Calculated properties

Formula; Symmetry; System; Method; Remark; Result; experimental value
BaSrIrMg; R3m; -2.4% biaxial strain in the (0001) plane; vdW-DF2; -; near-Fermi-level density of states (DOS, window half-width ≈ 0.2 eV) 0.723 states/eV per atom; -
PbSnO3; R-3; uniaxial strain ∥ [1-100]: +3%; HSE; -; calculated bandgap energy 4.04 eV; unstrained PbSnO3 (Fd-3m): band gap 2.8 eV (powder, UV-vis diffuse reflectance)
Fe3PtNi2; P3m1; -; r²SCAN; -; magnetization M 1.74 μB per atom; -
Cs2YbBrCl3; Cmme; -; HSE; -; energy relative to the Immm ordering -2.079 meV per atom; -
V4Nb2MoWSe16; Amm2; -; HSE; doubtful: it includes the strain energy of another functional's geometry; formation energy per atom -0.82 eV atom⁻¹; -
WVTe4; Cmm2; -; rev-vdW-DF2; -; near-Fermi-level density of states (DOS, window half-width ≈ 0.2 eV) 0.650 states/eV per atom; -
Cd2Mn2SSe3; P1; uniaxial strain ∥ [001]: +1.2%; GW (G0W0@r2SCAN); -; calculated bandgap energy 2.23 eV; -
NaTaF6; P42/mcm; +2.25% shear strain between [001] and [110]; HSE; -; "calculated lowest direct band-gap energy E_dir 8.485 eV; mh* (harmonic average over directions) 4.885 m₀; E(ε) − E(0) -0.048 meV per atom; shear stress component -0.038 GPa"; -